First-principles data

formula, symmetry, theory, remark, result, experimental value
RuZnO4, P2/c, HSE06, -, theoretical E_g (direct) 1.28 eV, -
SnMg2GeN4, Pmn2_1, HSE06, -, theoretical E_g (direct) 2.78 eV; theoretical E_g^SOC 2.78 eV; mass per unit volume 4.85 g/cc; decomposition energy (negative if stable) 19 meV per atom, -
BiHgSrNa, P4/nmm, HSE06, -, theoretical E_g (direct) 0.71 eV, -
GaMgAgSe3, Cm, HSE06, -, theoretical E_g (direct) 1.36 eV, -
PbTa2O6, P4/mmm, HSE06, -, theoretical E_g (direct) 3.93 eV, -
Al2GaSb3, Cc, HSE06, -, theoretical E_g (direct) 1.58 eV, -
WSn3O6, P-1, HSE06, -, theoretical E_g (direct) 2.89 eV; mass per unit volume 6.04 g/cc; decomposition energy (negative if stable) 24 meV per atom, -
NaCl-type zinc sulphide, -, HSE06, -, theoretical E_g (direct) 3.41 eV; mass per unit volume 4.94 g/cc; decomposition energy (negative if stable) 321 meV per atom, "ZnS (sphalerite, F-43m): band gap = 3.6 eV (at Γ); ZnS (wurtzite, P63mc): density = 4.1 g/cm³ (300 K)"
HfI2, P6_3/mmc, HSE06, -, theoretical E_g (direct) 1.68 eV, -
HgAlSbTe, Pmm2, HSE06, -, theoretical E_g (direct) 0.51 eV, -
CaMg2P2O8, P-3, HSE06, -, theoretical E_g (direct) 6.82 eV, -
Tl2PdAs4Se8, C2/c, HSE06, -, theoretical E_g (direct) 1.28 eV; theoretical E_g^SOC 0.84 eV, -
CuInSeS, I212121, HSE06, -, theoretical E_g (direct) 0.98 eV, "CuInSeS (alloy, I-42d): band gap = 1.2 eV"
Zn3Be2S5, Cm, HSE06, -, theoretical E_g (direct) 4.07 eV; mass per unit volume 3.55 g/cc; decomposition energy (negative if stable) 32 meV per atom, -
Sn3CdGeTe3Se2, P3m1, r2SCANh, -, theoretical E_g (direct) 1.05 eV; theoretical E_g^SOC 0.85 eV; mass per unit volume 5.93 g/cc; decomposition energy (negative if stable) 48 meV per atom, -
thallium antimony sulfide, P-1, HSE06, -, theoretical E_g (direct) 1.97 eV; theoretical E_g^SOC 1.79 eV, -
magnesium germanium nitride, I-42d, HSE06, -, theoretical E_g (direct) 4.00 eV; theoretical E_g^SOC 4.00 eV, "MgGeN2 (Pna21): band gap = 4.28 eV (film, optical transmittance)"
BeTa2SiO8, I-4m2, HSE06, -, theoretical E_g (direct) 4.87 eV, -
magnesium orthogermanate, Fd-3m, HSE06, -, theoretical E_g (direct) 5.23 eV, "Mg2GeO4 (spinel, Fd-3m): optical gap = 5.1 eV (film, spectroscopic ellipsometry)"
BeAsP, Pna2_1, HSE06, -, theoretical E_g (direct) 2.32 eV; mass per unit volume 3.58 g/cc; decomposition energy (negative if stable) 51 meV per atom, -
SrBrF3, P-6m2, PBE0, -, theoretical E_g (direct) 4.87 eV; theoretical E_g^SOC 4.70 eV; mass per unit volume 3.71 g/cc; decomposition energy (negative if stable) 79 meV per atom, -
Fe7Ga5Al19, R-3, r2SCAN, -, theoretical E_g (direct) 0.51 eV, -
RbTe2O6, R-3m, r2SCAN, -, theoretical E_g (direct) 1.10 eV, -
W4Ta2Er4TlRbO24, P2, PBE0, 4f levels left out, theoretical E_g (direct) 5.24 eV, -
Ga2Al3SI9, P1, HSE06, -, theoretical E_g (direct) 4.11 eV, -
Nd2CsBr7, Cmc2_1, HSE06, 4f levels left out, theoretical E_g (direct) 4.65 eV; theoretical E_g^SOC 4.40 eV, -
Hf4Y2NaC2N5, R-3m, HSE06, -, theoretical E_g (direct) 1.66 eV, -
TaHoO3, Ima2, HSE06, 4f levels left out, theoretical E_g (direct) 2.51 eV, -
AlGe2As, I-42d, HSE06, -, theoretical E_g (direct) 1.07 eV; mass per unit volume 4.33 g/cc; decomposition energy (negative if stable) 288 meV per atom, -
PbSr2, Pnma, HSE06, -, theoretical E_g (direct) 0.25 eV, -
KAgTa2N4, P-3m1, HSE06, -, theoretical E_g (direct) 2.48 eV; theoretical E_g^SOC 1.98 eV; mass per unit volume 8.66 g/cc; decomposition energy (negative if stable) 185 meV per atom, -
2H-barium cobaltite, -, HSE06, -, theoretical E_g (direct) 2.60 eV, -